Calculated properties

A-type lutetium oxide (P3̄m1, No. 164) was studied in GW (G₀W₀@PBE) (remark: doubtful: the result may have an error that comes from the set-up or the analysis), where its computed E_gap equals 4.20 eV. Measurements on Lu2O3 (cubic, Ia-3) find a band gap of 5.8 eV.

half-Heusler NiSbSc (F4̄3m, No. 216) was studied in GW (G₀W₀@PBEsol), where its computed E_gap equals 0.62 eV. As measured, it has a band gap of 0.38 eV (Arrhenius fit of resistivity).

Nb7Fe6 (R-3m) was studied in WC, where its computed E_gap equals 0.00 eV.

Within HSE06@PBE, ordered GaSe₀.₅S₀.₅ (P6̄m2, No. 187) is found to have a computed E_gap of 1.77 eV.